Computed values

AlRbH2 in Cmcm, #63 by HSE06 => formation energy -0.21 eV per atom
Rh3GdSi2 in Imma, #74 by r²SCAN => largest atomic moment 7.07 μB, magnetisation 0.87 T, size of the spin polarisation at Fermi level 3 %, lead of parallel spins over the best other order 6 meV per magnetic atom
EuAl2Ge2 in P-3m1 by r²SCAN => shear modulus 43 GPa, Young's modulus 106 GPa
TcAgCl6 in Pc, #7 by r2SCAN+rVV10 => net magnetic moment 0.25 μB per atom
Y2NHCl2 in Ibam, #72 by PBE => net magnetic moment 0.00 μB per atom
AuSr3 in R-3, #148 by r²SCAN => density 4.11 g/cm³, energy above competing phases 16 meV/atom, cohesive energy 2.64 eV/atom, states at Fermi level 0.66 per eV per atom
CdSb2O6 in P-31m by r2SCAN+rVV10 => bulk modulus 134 GPa
CuNbS3 in P21/m by r2SCAN+rVV10 => density 4.32 g/cm³, energy above competing phases 53 meV/atom, cohesive energy 4.87 eV/atom
Co3La2O2Se4 in P-4m2, #115 by r²SCAN => largest atomic moment 2.28 μB, magnetisation 0.00 T, lead of parallel spins over the best other order -162 meV per magnetic atom
IrLiH8 in P4_2/n, #86 by r²SCAN => density 3.93 g/cm³, energy above competing phases 76 meV/atom, cohesive energy 2.84 eV/atom
Cu2LuGdSe4 in Pc, #7 by r2SCAN+rVV10 => density 7.81 g/cm³, energy above competing phases 22 meV/atom, cohesive energy 4.87 eV/atom
Mg2Co3O6 in C2/m by r²SCAN => volume 9.3 Å³ per atom
CsMnO4H4 in P-1, #2 by r2SCAN+rVV10 => density 3.77 g/cm³, cohesive energy 3.94 eV/atom
AlInSc4Li2 in P4/mmm, #123 by PBE => theoretical band gap 0.00 eV
α-RbAlF4 in P4/mbm by PBE => volume 14.6 Å³ per atom [measured: volume 13.84 Å³/atom (diffraction)]
CdBiO2Br in Cmcm, #63 by r2SCANh => net magnetic moment 0.00 μB per atom